Simulation summary

Compound	Space group	System	Method	Remark	Result	experimental value
Sn2GeC	P3m1	-	PBE+SOC	-	V/N 23 Å^3/atom	-
LaKO2	P63/mmc	at 1.5 GPa	SevenNet-0 (machine-learned potential)	-	V/N 22 Å^3/atom	LaKO2 (R-3m) at ambient pressure: volume = 18.49 Å³/atom (diffraction)
CoNiSi4	C2/m	-1.2% uniaxial strain along [100]	DFT-PBEsol	-	longest Ni bond length in the first coordination shell 2.338 Å; average Poisson strain 0.332 %	-
Hf3NbO8	Cmmm	-	DFT-PBE	doubtful	density of electronic states g(E) within roughly 0.4 eV on either side of the Fermi level 0.341 states/eV per atom	-
zinc-blende AlAs	F-43m	-	DFT-PBEsol	without LO-TO splitting	highest phonon wavenumber at q = 0 (without LO–TO splitting) 353 cm-1	highest zone-centre phonon = 363 cm⁻¹ (zinc blende, Raman)
SrVO2Se	P4/mmm	-	PET-OMat-S (machine-learned potential)	-	V/N 17 Å^3/atom	-
Ba2PbHfO6	Fm-3m	-	DFT-PBE	-	V/N 16 Å^3/atom	-
RbAu4Ga6	P-6m2	-	PET-OMat-S (machine-learned potential)	-	heat of formation -0.3 eV per atom	-
MnFePd6	P4/mmm	-1.5% biaxial strain parallel to (001)	DFT-PBEsol	-	strain perpendicular to the (001) plane 1.902 %	-
VFeBr6	-	sheet, -0.8% biaxial strain in its plane	DFT-PBEsol	not the ground state	WF 5.5 eV	-
LiCu2CrO3	P42/mnm	-	PBE+U	-	heat of formation -1.3 eV per atom	-
KNaSe	F-43m	-	DFT-PBEsol	-	V/N 32 Å^3/atom	KNaSe (Pnma): volume = 28.00 Å³/atom (diffraction)
Na3V6N11	P4bm	-3% axial strain along [100] at fixed cross-section	PBE0	-	theoretical lowest direct band-gap energy E_dir 2.853 eV	-
Pb3Hg2S3Se2	R3m	-	PET-OMat-S (machine-learned potential)	-	lowest optical phonon frequency at Γ (imaginary shown as negative) -113.9 cm-1	-
Ba2ZrTiO6	Pmm2	at 3 GPa	DFT-PBE	-	theoretical energy gap 2.4 eV	Ba2ZrTiO6 (alloy, Pm-3m) at ambient pressure: band gap = 3.3 eV (diffuse reflectance)
TiMo3N4	P-6m2	-	DFT-PBE	-	V/N 10 Å^3/atom	-
VSe2	-	sheet	DFT-r2SCAN	-	WF 5.3 eV	-
La2Lu2N3F3	Pm	biaxially strained by +2% in the (001) plane, cell otherwise fixed	HSEsol	-	theoretical energy gap 2.2 eV	-
InHF2	P4/mmm	+1.5% biaxial strain parallel to (001)	DFT-PBE	-	lowest optical phonon frequency at Γ (imaginary shown as negative) 85.20 cm-1; mean clamped-ion dielectric constant 2.825	-
epsilon-Cu3Sn	Pmmn	-1.5% biaxial strain in the (001) plane	DFT (LDA)	-	a-axis lattice constant 4.145 Å; lattice parameter b 5.306 Å; lattice constant c 4.838 Å; mass density 9.655 g cm⁻³; mean nearest-neighbour distance 2.560 Å; shortest Cu–neighbor distance in the first coordination shell 2.528 Å	Cu3Sn (Pmmn): a = 4.32, b = 5.49, c = 4.74 Å (diffraction, on the paper's own axes); unstrained Cu3Sn (orthorhombic Cu3Ti type, Pmmn): density = 8.9 g/cm³
Al3GaO6	R3	biaxially strained by +2% in the (0001) plane, cell otherwise fixed	DFT-PBEsol	-	me* 0.35 m_e	-
epsilon-FeSi	P213	-	WC	-	shear modulus (VRH average) 135.8 GPa; VRH Young's modulus 338.9 GPa; elastic stiffness c11 396.0 GPa; elastic stiffness c12 137.9 GPa; elastic stiffness c44 140.5 GPa; Hill-averaged Poisson ratio 0.248	shear modulus = 116.5 GPa (ultrasonic interferometry with synchrotron X-rays), Young's modulus = 310 GPa, C11 = 316.7 GPa (single crystal, 300 K), C12 = 113 GPa (single crystal, 300 K), C44 = 125.2 GPa (single crystal, 300 K)
Cd2MgSSe2	I-4m2	-	SevenNet-l3i5 (machine-learned potential)	-	lowest optical phonon frequency at Γ (imaginary shown as negative) 51.02 cm-1	-
MgZnO2	P-4m2	-3% biaxial strain parallel to (001)	DFT (LDA)	-	strain-induced change in total energy 7.343 meV/atom; avg. in-plane stress (+ = tension) -3.475 GPa	-
BaAg2Se2	P-3m1	-	DFT-PBE	-	V/N 28 Å^3/atom	-
Cr4Al13Si4	F-43m	-	DFT-PBE	-	highest spin moment of any atom 0.350 μB	-
CdHgZn2Te4	P3m1	-	Stillinger-Weber (force field)	-	V/N 31 Å^3/atom	-
AlGaSb2	P4/mmm	-	DFT-r2SCAN	-	density of electronic states g(E) within roughly 0.2 eV on either side of the Fermi level 0.521 states/eV per atom; Fermi velocity averaged over the Fermi surface 8.545 10⁵ m/s	-
MgFe2O4	Fd-3m	-	DFT-PBE	not the ground state	magnetic moment 1.4 μ_B/atom	saturation moment per atom = 0.157 μB (spinel)
Zr2SnGeO8	I-42m	-	DFT-PBE	-	a-axis lattice constant 5.047 Å; lattice constant c 10.60 Å; mass density 6.170 g cm⁻³; mean nearest-neighbour distance 1.964 Å	-
In4Al2P3Sb3	Cm	+3.6% axial strain along [100] at fixed cross-section	PET-OMat-S (machine-learned potential)	-	strain-induced change in total energy 9.212 meV/atom; uniaxial tensile stress (negative in compression) 2.770 GPa	-
VWS4	P-6m2	-	DFT-PBE	-	density of electronic states g(E) within roughly 0.2 eV on either side of the Fermi level 0.261 states/eV per atom; spin polarization near the Fermi level -43.07 %; highest spin moment of any atom 0.950 μB	-